According to PBEsol, BaHgFeAs2 [F222] has a computed E_gap of 0.00 eV.
According to HSE06@PBE, gamma-GaSe has a computed E_gap of 1.40 eV. Measurements on GaSe (R3m) find a band gap of 2.0 eV.
According to PBE0@PBE, monoclinic MoSTe [Cm] (ε_[001] = +1.5%, uniaxial) has a computed E_gap of 1.64 eV.
According to PBEsol, orthorhombic Sn2F3I [Cmcm] (ε_[100] = +0.5%, uniaxial) has a computed E_gap of 2.18 eV.
At the r²SCAN level, tetragonal silver gold fluoride (AgAuF4) [I4/mcm] (+2% (001) biaxial strain) (remark: doubtful) shows a computed E_gap of 1.08 eV.
According to GW (G0W0@PBEsol), rutile GeO2 [P42/mnm] has a computed E_gap of 3.67 eV. Experimentally, it has a band gap of 4.68 eV (rutile, 10 K, optical absorption).
According to PBE+D3, 14H-SiC [P3m1] has a computed E_gap of 1.81 eV. When SiC (6H, P63mc) is measured, the band gap is 3.02 eV.
At the GW (G0W0@PBE) level, cubic rubidium bromide (RbBr) [Pm-3m] (-1% (001) biaxial strain) shows a computed E_gap of 6.91 eV. As measured, unstrained RbBr (rocksalt, Fm-3m) has a band gap of 7.4 eV.
At the WC level, monoclinic strontium zirconium oxide (SrZrO3) [Cm] (at the lattice parameters of CaZrO3) shows a computed E_gap of 3.09 eV.
According to revPBE, C54 TiSi2 [Fddd] (+2.25% uniaxial strain along [010]) has a computed E_gap of 0.00 eV. In experiments on unstrained TiSi2 (face-centred orthorhombic, Fddd), the band gap is 0 eV (a metal, no gap).
At the PBEsol level, trigonal indium scandium aluminum nitride (InScAlN3) [P3m1] (at the lattice parameters of InGaAlN3) shows a computed E_gap of 0.92 eV.
At the rev-vdW-DF2 level, monoclinic Sn2Ge2SeSTe2 [Pm] (+1.5% (001) biaxial strain) (remark: doubtful) shows a computed E_gap of 0.22 eV.
According to HSE06@PBE, W3MoO12 [Pmm2] (-3% uniaxial strain along [001]) has a computed E_gap of 2.00 eV.
At the GW (G0W0@LDA) level, trigonal rubidium gold selenide (RbAu3Se2) [P-3m1] shows a computed E_gap of 2.45 eV.
According to PBEsol, rhombohedral TiWCB [R3m] (at the lattice parameters of TiWCN) has a computed E_gap of 0.00 eV.
According to LDA+U, zinc-blende CdTe [F-43m] has a computed E_gap of 0.63 eV. In the lab, it shows a band gap of 1.51 eV (single crystal, 300 K, optical absorption).
At the PBE level, monoclinic tantalum vanadium oxide (Ta3VO10) [Pm] (at 4 GPa) shows a computed E_gap of 0.68 eV.
According to PBE, trigonal ordered Sc0.5Al0.5N [P3m1] (at the lattice parameters of InAlN2) has a computed E_gap of 3.06 eV.
At the B3PW91 level, rhombohedral ordered Ge0.625Si0.375 [R3m] (ε_[0001] = +0.75%, uniaxial) shows a computed E_gap of 1.53 eV.
At the WC level, CdIn2HfO6 [P-6m2] shows a computed E_gap of 0.00 eV.
At the PBE0@PBE level, tetragonal ordered Hf0.25Zr0.75O2 [P-4m2] (+0.75% (100) biaxial strain) shows a computed E_gap of 6.84 eV.
According to PBEsol, monoclinic NaOH [P21/m] (+0.75% (010) biaxial strain) has a computed E_gap of 2.92 eV.
At the LAK level, monoclinic nickel indium antimonide (Ni3In2Sb2) [C2/m] ((001) in-plane biaxial strain of +3%, no out-of-plane cell relaxation) shows a computed E_gap of 0.00 eV.
According to r²SCAN, tetragonal Ba6SnSiO10 [I-42m] has a computed E_gap of 2.28 eV.
At the PBE level, tetragonal ordered Hf0.5Zr0.5O2 [I41/a] (uniaxial strain ∥ [001]: +1.6%, transverse dimensions constant) shows a computed E_gap of 4.39 eV.
At the LDA level, baddeleyite-type HfO2 shows a computed E_gap of 3.93 eV. When it is measured, the band gap is 5.7 eV (monoclinic).
According to GW (G0W0@PBE), ZrSe2 [P42/nmc] has a computed E_gap of 0.99 eV. In the lab, ZrSe2 (1T, P-3m1) shows a band gap of 1.1 eV.
According to PBEsol, orthorhombic Al2NP [Ima2] has a computed E_gap of 0.00 eV.
According to LDA, cubic cesium cadmium lead fluoride (Cs2CdPbF6) [Fm-3m] has a computed E_gap of 3.60 eV.
At the PBE level, monoclinic scandium indium gallium oxide (ScInGa2O6) [Cm] shows a computed E_gap of 2.36 eV.
At the LDA level, Ba2LaTaO6 [C2/m] shows a computed E_gap of 3.55 eV.
According to HSE06@PBE, InAlN2 [P-6m2] has a computed E_gap of 1.76 eV. Experimentally, Al0.5In0.5N (alloy, wurtzite, P63mc) has an optical gap of 2.56 eV (film, sputtered on sapphire, degenerate n-type 10^20-10^21 cm-3, Burstein-Moss shifted).